According to PBE+U, Gd2HgSi3 (P6/mmm) has a max. atomic spin moment ms of 6.940 μ_B. According to PET-OMat-S (machine-learned potential), the tungsten tantalum oxide WTa3O8 (No. 65) (+3% biaxial strain in the (001) plane) has a volume of 12.6 Å3/atom. At the DFT-PBEsol level, GaAlNP (Pmc21) (+1.5% biaxial strain in the (001) plane) shows a volume of 15.4 Å3/atom. According to TPSS, a sheet of indium sulfide InS (+1.5% uniaxial strain in its plane, at right angles to a shortest lattice vector, other dimensions held) has an E_vac − E_VBM of 6.41 eV. At the DFT-PBEsol level, intermetallic Cu5Ni2Pt (No. 6) (at 6 GPa) shows a volume of 11.3 Å3/atom. At the BLYP level, intermetallic CoCu3 (No. 65) (+2% uniaxial strain along [100]) shows a net magnetization of 0.33 μB/atom. At the DFT (r2SCAN) level, Ga4Al2P5As (Pmm2) (-0.5% uniaxial strain along [010]) shows an effective mass of electrons of 0.38 m_e. At the DFT (r2SCAN) level, the lead scandium vanadium oxide Pb2ScVO6 (No. 38) shows a calculated minimum direct band gap of 2.570 eV. According to DFT-PBEsol, NaCdSb (Pnma) (+2.4% biaxial strain in the (100) plane) has a calculated E_gap of 0.00 eV. At the Stillinger-Weber (force field) level, Cd2STe (No. 115) (+0.5% biaxial strain in the (110) plane) (remark: without LO-TO splitting) shows a top zone-centre optical mode of 361 1/cm. At the PBE+D3(BJ) level, VSn2S2Se4 (Cm) shows a mean density of states in a window of roughly ±0.2 eV centred on EF of 0.495 states/eV per atom, a spin polarization near the Fermi level of 60.37 % and a max. atomic spin moment ms of 1.171 μ_B. According to PET-OMAD-S (machine-learned potential), ω-Ti (at 2 GPa) (remark: without LO-TO splitting) has a top zone-centre optical mode of 209 1/cm. According to DFT (r2SCAN), MoCSi (I4mm) has a cell parameter a of 2.954 Å, a cell parameter along the c axis of 8.609 Å, a crystallographic density Dx of 6.016 g/cc, a mean distance to the closest neighbouring atom of 2.142 Å, a minimum first-shell distance around Mo of 2.140 Å and a first-shell Mo bond distance (max.) of 2.140 Å. According to Stillinger-Weber (force field), Hg4SeTe3 (P3m1) has a compression modulus of 44 GPa. At the DFT-PBEsol level, Sc2BiAlO6 (P-6m2) shows a calculated minimum direct band gap of 2.084 eV. According to PW91, TiS2 (P-3m1) (+1.5% biaxial strain in the (0001) plane) has an avg. Fermi velocity vF of 2.994 10⁵ m/s. At the DFT-PBEsol level, the scandium indium bismuth oxide Sc2InBiO6 (No. 8) shows an effective mass of electrons of 1.46 m_e. At the PW91 level, the zinc copper oxide ZnCuO2 (No. 123) (remark: doubtful: it includes the strain energy of another functional's geometry) shows an E_f of -0.86 eV per atom. According to DFT (r2SCAN), the manganese indium carbide Mn3InC (No. 221) (spins alternating (111) planes) has a net magnetization of 0.00 μB/atom. At the PBE+U level, the rubidium iron zinc oxide Rb2Fe2ZnO4 (No. 15) shows a net magnetization of 0.00 μB/atom. At the DFT-PBEsol level, BaSi6N8 (Imm2) shows a crystallographic density Dx of 3.860 g/cc, a mean distance to the closest neighbouring atom of 1.788 Å, a cell parameter a of 7.936 Å, a b lattice parameter of 9.364 Å, a cell parameter along the c axis of 4.838 Å and an average of the 2 shortest interatomic distances from the Ba site of 2.764 Å. In experiments on it, a = 7.932, b = 9.344, c = 4.836 Å (powder X-ray diffraction, on the paper's own axes). According to DFT-PBEsol, intermetallic CoPt3Ni2Cu6 (No. 25) (+2.4% biaxial strain in the (100) plane, other dimensions held) has a net magnetization of 0.15 μB/atom. According to DFT-PBEsol, the scandium indium aluminum nitride Sc2In2AlN5 (No. 160) (-2.25% uniaxial strain along [0001], other dimensions held) has an effective mass of electrons of 0.42 m_e. According to DFT-PBE, the tungsten palladium germanide WPdGe (No. 189) (on the lattice of TiPdGe) has a mean distance to the closest neighbouring atom of 2.572 Å and an average of the 11 shortest interatomic distances from the W site of 2.868 Å. At the DFT (r2SCAN) level, intermetallic Ru2PtNi (No. 156) shows a volume of 13.4 Å3/atom. According to DFT-PBE, AlBNAs (P3m1) (at 5 GPa) has a volume of 12.2 Å3/atom. At the DFT-PBEsol level, Sn8STe7 (No. 47) shows an E_f of -0.29 eV per atom. At the DFT (LDA) level, BiNbSe4 (P-6m2) shows an E_f of -0.36 eV per atom. According to DFT (LDA), Ir2Cu (Fm-3m) (at 20 GPa) has a mean density of states in a window of roughly ±0.2 eV centred on EF of 1.320 states/eV per atom and an avg. Fermi velocity vF of 3.839 10⁵ m/s. According to MACE-MPA-0 (machine-learned potential), Ge2SSe (No. 160) has a volume of 22.3 Å3/atom. At the DFT-PBEsol level, CsCl-type RbBr (No. 221) (+0.75% uniaxial strain along [110]) (remark: without LO-TO splitting) shows a top zone-centre optical mode of 78 1/cm. In experiments on RbBr (Fm-3m), the highest zone-centre phonon is 88 cm⁻¹ (film, far-infrared transmission). At the DFT-PBEsol level, intermetallic RuPt (No. 166) shows a lowest zone-centre optic mode frequency (negative when imaginary) of 122.9 1/cm.